Hf2WRu (P4/mmm) was studied in SevenNet-l3i5 (machine-learned potential), where its C44 equals 28.14 GPa, its isotropic Poisson ratio (VRH) equals 0.404, its longitudinal sound velocity vl (polycrystalline) equals 3.776 km/s, its polycrystalline transverse sound velocity equals 1.517 km/s and its Debye temperature from elastic constants equals 196.1 K.
Cr3Si-type Nb3Sb was studied in r2SCAN meta-GGA, where its volume equals 18.4 Å³ per atom. Experiment gives it a volume of 18.24 Å³/atom (diffraction).
In4SSe (C2/m) (+1% biaxial strain in the (001) plane) was studied in PET-OMAD-S (machine-learned potential), where its lowest optical phonon frequency at Γ (imaginary shown as negative) equals 35.68 cm^-1.
V8Pd (I4/mmm) (at 4.5 GPa) was studied in MEAM (force field), where its volume equals 13.7 Å³ per atom.